Calculations on V3Zn6Al2Ga [C2/m] (under an applied pressure of 6 GPa) with r2SCAN (remark: without LO-TO splitting) yield a maximum zone-center phonon frequency (no LO-TO splitting) of 380 1/cm. With r2SCAN+D3(BJ)-ATM, we obtain for Na2TeO4 [I-42m] (remark: without LO-TO splitting) a maximum zone-center phonon frequency (no LO-TO splitting) of 802 1/cm. With PBEsol, we obtain for Ba2SrP2O6 [C2/m] (remark: without LO-TO splitting) a maximum zone-center phonon frequency (no LO-TO splitting) of 896 1/cm. With PET-OMAD-S (machine-learned potential), we obtain for ordered In0.8Ga0.2Sb [Imm2] (+1.2% isotropic strain within the (001) plane) (remark: without LO-TO splitting) a maximum zone-center phonon frequency (no LO-TO splitting) of 194 1/cm. With r2SCAN, we obtain for KBe4As3 [P4/mmm] (remark: without LO-TO splitting) a maximum zone-center phonon frequency (no LO-TO splitting) of 563 1/cm. In experiments on unstrained BP (zinc blende, F-43m), the highest zone-centre phonon is 794 cm⁻¹ (300 K, Raman scattering). With r2SCAN, we obtain for zinc-blende BP [F-43m] (-3.6% uniaxial strain along [001]) (remark: without LO-TO splitting) a maximum zone-center phonon frequency (no LO-TO splitting) of 839 1/cm. With PBEsol, we obtain for Sc2FeRuIn2 [Amm2] (uniaxially strained by +3.6% along [100], zero transverse strain) (remark: without LO-TO splitting) a maximum zone-center phonon frequency (no LO-TO splitting) of 271 1/cm. With PET-OMAD-S (machine-learned potential), we obtain for Ti2ZnGe3 [Amm2] (+1% isotropic strain within the (100) plane) (remark: without LO-TO splitting) a maximum zone-center phonon frequency (no LO-TO splitting) of 304 1/cm. Calculations on Zr2GaSb3 [P-4m2] (+1.2% [100]/[001] shear strain) with r2SCAN (remark: without LO-TO splitting) yield a maximum zone-center phonon frequency (no LO-TO splitting) of 201 1/cm. Calculations on AcGaF6 [R-3m] (at 8 GPa) with PBEsol (remark: without LO-TO splitting) yield a maximum zone-center phonon frequency (no LO-TO splitting) of 615 1/cm. With r2SCAN, we obtain for BeHgZn2S4 [R3m] (+1.5% uniaxial strain along [1-100], other dimensions held) (remark: without LO-TO splitting) a maximum zone-center phonon frequency (no LO-TO splitting) of 592 1/cm. Calculations on Hg3In3As2PSe3 [Cm] (+1.5% isotropic strain within the (010) plane) with r2SCAN (remark: without LO-TO splitting) yield a maximum zone-center phonon frequency (no LO-TO splitting) of 309 1/cm. With MACE-MPA-0 (machine-learned potential), we obtain for Sc3PdC [I4/mcm] (remark: without LO-TO splitting) a maximum zone-center phonon frequency (no LO-TO splitting) of 444 1/cm. With MACE-MPA-0 (machine-learned potential), we obtain for ordered InP0.6As0.4 [C2] (remark: without LO-TO splitting) a maximum zone-center phonon frequency (no LO-TO splitting) of 314 1/cm. With MACE-MPA-0 (machine-learned potential), we obtain for ordered BeZn0.5Cd0.5Te2 [Pm] (remark: without LO-TO splitting) a maximum zone-center phonon frequency (no LO-TO splitting) of 485 1/cm. Measurements on PbTe (rock salt, Fm-3m) find a highest zone-centre phonon of 18 cm⁻¹ (5 K, optical spectroscopy). With r2SCAN, we obtain for PbTe [P63/mmc] (remark: without LO-TO splitting) a maximum zone-center phonon frequency (no LO-TO splitting) of 108 1/cm. With r2SCAN, we obtain for TaAl2 [P6/mmm] (remark: without LO-TO splitting) a maximum zone-center phonon frequency (no LO-TO splitting) of 385 1/cm. With PBEsol, we obtain for BaZnTe2O7 [Ama2] (-2% isotropic strain within the (001) plane) (remark: without LO-TO splitting) a maximum zone-center phonon frequency (no LO-TO splitting) of 780 1/cm. Calculations on ordered HgSe0.75Te0.25 [R3m] (-2.4% isotropic strain within the (11-20) plane) with r2SCAN (remark: without LO-TO splitting) yield a maximum zone-center phonon frequency (no LO-TO splitting) of 177 1/cm. Calculations on TaMnIrAl [F-43m] (+0.75% uniaxial strain parallel to [111]) with optPBE-vdW (remark: without LO-TO splitting) yield a maximum zone-center phonon frequency (no LO-TO splitting) of 300 1/cm. With r2SCAN, we obtain for Pb2Ti3O8 [C2/m] (remark: without LO-TO splitting) a maximum zone-center phonon frequency (no LO-TO splitting) of 681 1/cm. With GFN1-xTB (tight binding), we obtain for ordered Ga0.5Al0.5P0.75Sb0.25 [C2] (under an applied pressure of 3 GPa) (remark: without LO-TO splitting) a maximum zone-center phonon frequency (no LO-TO splitting) of 439 1/cm. Calculations on Au2Cu2TiS4 [I-42m] with PBEsol (remark: without LO-TO splitting) yield a maximum zone-center phonon frequency (no LO-TO splitting) of 407 1/cm. With rVV10, we obtain for C2F4 [P21/c] (under an applied pressure of 3 GPa) (remark: without LO-TO splitting) a maximum zone-center phonon frequency (no LO-TO splitting) of 1850 1/cm. Calculations on Pb3Si5Ge8 [R3m] with PET-OMAD-S (machine-learned potential) (remark: without LO-TO splitting) yield a maximum zone-center phonon frequency (no LO-TO splitting) of 368 1/cm. With MACE-MPA-0+D3(BJ) (machine-learned potential), we obtain for ScLiSe2 [P-3m1] (remark: without LO-TO splitting) a maximum zone-center phonon frequency (no LO-TO splitting) of 361 1/cm. Calculations on Sr2CuZn [R3m] with PET-OMat-S (machine-learned potential) (remark: without LO-TO splitting) yield a maximum zone-center phonon frequency (no LO-TO splitting) of 169 1/cm. With r2SCAN+D3(BJ), we obtain for ZrTiSnTe6 [P3m1] (remark: without LO-TO splitting) a maximum zone-center phonon frequency (no LO-TO splitting) of 241 1/cm. As measured, SnO2 (P42/mnm) has a highest zone-centre phonon of 781 cm⁻¹ (Raman). With PBEsol, we obtain for SnO2 [Pbca] (remark: without LO-TO splitting) a maximum zone-center phonon frequency (no LO-TO splitting) of 734 1/cm. With r2SCAN+rVV10, we obtain for NiO2F2 [P-1] (lattice fixed to that of PdO2F2) (remark: without LO-TO splitting) a maximum zone-center phonon frequency (no LO-TO splitting) of 1420 1/cm. With PBEsol, we obtain for BaSc2Mg [Fm-3m] (remark: without LO-TO splitting) a maximum zone-center phonon frequency (no LO-TO splitting) of 181 1/cm. Calculations on LaAuGa2 [R-3m] (+1.5% isotropic strain within the (0001) plane) with PBEsol (remark: without LO-TO splitting) yield a maximum zone-center phonon frequency (no LO-TO splitting) of 171 1/cm.